Computed values

Compound  Symmetry  System  measured  Method  Remark  Result
Ca3Pt4Zn7  P-1  La substituting for Ca (18-fold site), 1 in 6  -  r2SCAN  -  lattice parameter a 4.282 Å; lattice parameter b 8.064 Å; lattice parameter c 8.361 Å; avg. dopant–NN distance (18 neighbors) 3.389 Å; change in average atomic volume 0.662 %
Mg-Pd-Ni compound Mg5Pd4Ni  No. 123  Co(Pd) (next to 8 Mg, 1 Ni and 5 Pd), 1-in-16 replacement  -  r2SCAN  -  lattice parameter a 3.149 Å; lattice parameter c 15.30 Å; avg. dopant–NN distance (14 neighbors) 2.856 Å; change in average atomic volume -0.766 %
Sc2Al3N5 (scandium aluminum nitride)  No. 44  -  -  r2SCAN  -  lattice parameter a 3.222 Å; lattice parameter b 16.71 Å; lattice parameter c 4.414 Å
Hf-Pt-Sn compound Hf6PtSn  No. 200  Ag(Pt), 1-in-4 replacement  -  r2SCAN  -  lattice parameter a 5.485 Å; avg. dopant–NN distance (12 neighbors) 3.104 Å; change in average atomic volume 0.761 %
CsKZn2As2 (cesium potassium zinc arsenide)  No. 164  -  -  HSE06  -  lattice parameter a 4.260 Å; lattice parameter c 11.08 Å; volumetric mass density 4.317 g/cc; mean distance to the closest neighbouring atom 2.872 Å; shortest nearest-neighbor distance 2.460 Å
Cr-Ir compound CrIr3  No. 221  Ni(Ir), 8.33% Ni substitution  -  PBEsol  -  lattice parameter a 3.758 Å; avg. dopant–NN distance (12 neighbors) 2.638 Å; change in average atomic volume -1.476 %
Ba2Rh5Ge4 (barium rhodium germanide)  No. 69  -  -  r2SCAN  -  lattice parameter a 5.880 Å; lattice parameter b 10.51 Å; lattice parameter c 14.14 Å
Y-Ga compound YGa6  No. 125  -  a = 5.947, c = 7.549 Å (diffraction)  PBEsol  -  lattice parameter a 5.863 Å; lattice parameter c 7.507 Å; volumetric mass density 6.528 g/cc; mean distance to the closest neighbouring atom 2.562 Å; shortest nearest-neighbor distance 2.420 Å
inverse Heusler Fe2CoGe  -  Mo(Co), 1-in-8 replacement  -  PBEsol  -  lattice parameter a 5.662 Å; avg. dopant–NN distance (8 neighbors) 2.517 Å; change in average atomic volume 1.610 %
Cd5ZnS4Se2  No. 1  Br(S) (site 1 of 4), 1-in-8 replacement  -  r2SCAN  -  lattice parameter a 4.186 Å; lattice parameter b 6.891 Å; lattice parameter c 11.14 Å; avg. dopant–NN distance (4 neighbors) 2.850 Å; change in average atomic volume 3.526 %
Ta5AlSi2 (tantalum aluminum silicide)  No. 69  Pb(Al), 1-in-4 replacement  -  r2SCAN  -  lattice parameter a 9.376 Å; lattice parameter b 9.378 Å; lattice parameter c 11.95 Å; avg. dopant–NN distance (10 neighbors) 2.880 Å; change in average atomic volume 1.359 %
GaAl5N5As  Cm  -  -  r2SCAN  -  lattice parameter a 11.93 Å; lattice parameter b 3.269 Å; lattice parameter c 7.795 Å; volumetric mass density 3.970 g/cc; mean distance to the closest neighbouring atom 1.937 Å; mean separation ⟨d⟩ between gallium and its 4 closest neighbors 2.047 Å
alpha-CuI2O6  -  -  -  r2SCAN  -  lattice parameter a 5.598 Å; lattice parameter b 5.125 Å; lattice parameter c 9.277 Å
Na2CdSiSe4  No. 82  -  -  PBEsol  -  lattice parameter a 6.687 Å; lattice parameter c 9.795 Å; volumetric mass density 3.809 g/cc; mean distance to the closest neighbouring atom 2.482 Å; shortest nearest-neighbor distance 2.280 Å
zinc-blende MgSe  No. 216  Mo(Mg), 1-in-27 replacement  -  r2SCAN  -  lattice parameter a 5.951 Å; avg. dopant–NN distance (4 neighbors) 2.619 Å; change in average atomic volume 0.191 %
Ca-Y-Zn compound CaYZn10  No. 47  -  -  r2SCAN  -  lattice parameter a 4.154 Å; lattice parameter b 5.293 Å; lattice parameter c 9.199 Å
Bi2GeO5  No. 8  Cl(O) (site 3 of 4), 1-in-20 replacement  -  PBEsol  -  lattice parameter a 7.886 Å; lattice parameter b 8.038 Å; lattice parameter c 5.849 Å; mean dopant–nearest-neighbour distance 2.184 Å; change in average atomic volume 5.920 %
CrAg3S4 (chromium silver sulfide)  No. 42  -  -  PBEsol  -  lattice parameter a 7.883 Å; lattice parameter b 7.891 Å; lattice parameter c 10.69 Å; volumetric mass density 5.033 g/cc; mean distance to the closest neighbouring atom 2.261 Å; mean separation ⟨d⟩ between chromium and its 4 closest neighbors 2.131 Å
WMo3S4Se2Te2  No. 156  -  -  r²SCAN+D3(BJ)  -  lattice parameter a 3.282 Å; lattice parameter c 25.98 Å
Sc-Pd-Zn compound ScPd2Zn3  No. 191  Pt(Pd), 8.33% Pt substitution  -  r2SCAN  -  lattice parameter a 5.079 Å; lattice parameter c 4.298 Å; avg. dopant–NN distance (12 neighbors) 2.765 Å; change in average atomic volume 0.030 %
Hf4SiN2  Cmcm  In substituting for Si, 1 in 4  -  r2SCAN  -  lattice parameter a 3.375 Å; lattice parameter b 10.94 Å; lattice parameter c 11.35 Å; avg. dopant–NN distance (6 neighbors) 2.773 Å; change in average atomic volume 2.022 %
merenskyite (PdTe2)  -  Au(Pd), 1-in-9 replacement  -  r2SCAN  -  lattice parameter a 4.082 Å; lattice parameter c 5.227 Å; avg. dopant–NN distance (6 neighbors) 2.821 Å; change in average atomic volume 0.730 %
Ti-Ni compound TiNi  No. 129  -  TiNi (phase not stated): density 6.45 g/cm³ (55-Nitinol, near-equiatomic)  r2SCAN  -  lattice parameter a 3.087 Å; lattice parameter c 5.643 Å; volumetric mass density 6.580 g/cc; mean distance to the closest neighbouring atom 2.482 Å; mean separation ⟨d⟩ between titanium and its 14 closest neighbors 2.812 Å
Li2Co3NbO8 (lithium cobalt niobium oxide)  No. 186  Ni(Co), 1-in-6 replacement  -  PBEsol  -  lattice parameter a 5.692 Å; lattice parameter c 9.286 Å; avg. dopant–NN distance (6 neighbors) 1.972 Å; change in average atomic volume 0.770 %
orthorhombic perovskite LaMnO3  -  Cd(Mn), 1-in-8 replacement  -  r2SCAN  -  lattice parameter a 5.593 Å; lattice parameter b 7.877 Å; lattice parameter c 5.568 Å; avg. dopant–NN distance (6 neighbors) 2.201 Å; change in average atomic volume 2.044 %
cubic BaSnO3  Pm-3m  Ca substituting for Sn, 1 in 8  -  r2SCAN  -  lattice parameter a 4.177 Å; avg. dopant–NN distance (6 neighbors) 2.220 Å; change in average atomic volume 3.342 %
Pb2CoWO6 (lead cobalt tungsten oxide)  No. 12  Fe(Co), 1-in-4 replacement  -  r2SCAN  not the ground state  lattice parameter a 9.699 Å; lattice parameter b 5.646 Å; lattice parameter c 5.718 Å; avg. dopant–NN distance (6 neighbors) 2.090 Å; change in average atomic volume 0.161 %
Pd2InO4 (palladium indium oxide)  No. 88  -  -  r2SCAN  -  lattice parameter a 5.639 Å; lattice parameter c 9.985 Å
Y-Pd-Ga compound Y2PdGa2  No. 12  Zn(Ga) (4-fold site), 12.5% Zn substitution  -  r2SCAN  -  lattice parameter a 10.64 Å; lattice parameter b 4.303 Å; lattice parameter c 10.53 Å; avg. dopant–NN distance (4 neighbors) 2.638 Å; change in average atomic volume -0.130 %
Cd8STe7  No. 38  -  -  r2SCAN  -  lattice parameter a 9.196 Å; lattice parameter b 9.194 Å; lattice parameter c 12.83 Å
LaAu4AgGa2  R-3m  Li substituting for Ag, 1 in 4  -  r2SCAN  -  lattice parameter a 4.472 Å; lattice parameter c 27.46 Å; avg. dopant–NN distance (8 neighbors) 2.681 Å; change in average atomic volume -1.397 %
Pb2SnS2Se  No. 6  -  -  r2SCAN  -  lattice parameter a 5.986 Å; lattice parameter b 6.017 Å; lattice parameter c 9.529 Å